[DFT (LDA)] CoRuVSi₃ in R3m, #160, at 3 GPa: theoretical E_gap = 0.00 eV
[HSE06+D3(BJ)] 1T-HfS2 in P-3m1, at 1 GPa: theoretical E_gap = 1.45 eV; vs expt.: HfS2 (1T layered, P-3m1) at ambient pressure: band gap = 2.0 eV
[HSEsol] VZr₅C₆ in P3̄m1, #164: theoretical E_gap = 0.00 eV
[PBEsol+D3(BJ)] CdZn2Se2Te in P3m1: theoretical E_gap = 0.00 eV
[AM05] MgGa2SnO6 in R3: theoretical E_gap = 2.63 eV
[DFT-r2SCAN] Mg4Sc4CoNi in Cmmm: theoretical E_gap = 0.00 eV
[r²SCAN+D3(BJ)] Bi2Te3-type In₂Te₃ in R3̄m, #166, -2.4% uniaxial strain along [0001]: theoretical E_gap = 0.00 eV; vs expt.: unstrained In2Te3 (sphalerite, F-43m): band gap = 1.04 eV
[WC] In₄ScLu₃ in I4/mmm, #139: theoretical E_gap = 0.00 eV
[HSEsol] TiNbTa₂N₄ in Pmm2, #25: theoretical E_gap = 0.00 eV
[GW (G0W0@HSE06)] In₂CuLiTe₂Se₂ in Fmm2, #42: theoretical E_gap = 1.09 eV
[vdW-DF2] AlAu₂Ti in P6₃/mmc, #194: theoretical E_gap = 0.00 eV
[DFT-r2SCAN] CrN in P-62m: theoretical E_gap = 0.00 eV
[HSE06+D3(BJ)] InCuSe₂ in Pm, #6, at 0.5 GPa: theoretical E_gap = 0.93 eV; vs expt.: InCuSe2 (chalcopyrite, I-42d) at ambient pressure: band gap = 1.02 eV (approximate)
[DFT-HSE06] WSnSrO₆ in P312, #149: theoretical E_gap = 4.12 eV
[DFT-HSE06] CsSiS3 in P-1, -0.75% uniaxial strain along [100]: theoretical E_gap = 3.34 eV
[DFT-HSE06] ordered Na₀.₅Li₀.₅RbS in C2, #5: theoretical E_gap = 2.93 eV
[DD-RSH-CAM+SOC] PbLi₂I₄ in C2/m, #12: theoretical E_gap = 3.43 eV
[GW (G0W0@r²SCAN)] PCl₂Br in P1, #1, on the lattice of AsCl2Br: theoretical E_gap = 4.54 eV
[DFT-HSE06] Mg2Sc2Cu in I4/mmm, -0.5% uniaxial strain along [100]: theoretical E_gap = 0.00 eV
[PBE0] MgZn3O4 in Cmmm: theoretical E_gap = 3.82 eV; vs expt.: Mg0.25Zn0.75O (alloy, wurtzite, P63mc): band gap = 3.8 eV (film, 300 K, optical absorption)
[MS1] Tl₂H₂I₃Br in Fmm2, #42: theoretical E_gap = 2.50 eV
[DFT-r2SCAN] CdAg₂GeSe₃Te in Cm, #8, +1.6% biaxial strain in the (010) plane, other dimensions held (remark: doubtful: the gap is so narrow that the bands may be crossed or inverted): theoretical E_gap = 0.09 eV
[HSE06+D3(BJ)] ZnCuEu₂ in R3m, #160: theoretical E_gap = 0.00 eV
[DFT-HSE06] AuNi₄ in R3̄m, #166 (remark: doubtful: the cell isn't fully relaxed): theoretical E_gap = 0.00 eV